Simulation summary

Q: What does DFT-r2SCAN give for the zirconium titanium nitride Zr4TiN5 (I4/m, no. 87)?
A: The cell volume per atom is 11.6 Å3/atom.

Q: What does r2SCAN+rVV10 give for the Sr-Pd-Pt-Bi compound SrPdPtBi2 (P2_1/m, no. 11)?
A: The cell volume per atom is 25.2 Å3/atom.

Q: What does DFT-r2SCAN give for Dy2OS2 (Pnma, no. 62)?
A: The cell volume per atom is 19.8 Å3/atom.
Experiment gives it a volume of 19.77 Å³/atom (diffraction).

Task: estimate the DFT-r2SCAN result for NaLu(CO3)2 (C2/c, no. 15).
Answer: cell volume per atom 12.1 Å3/atom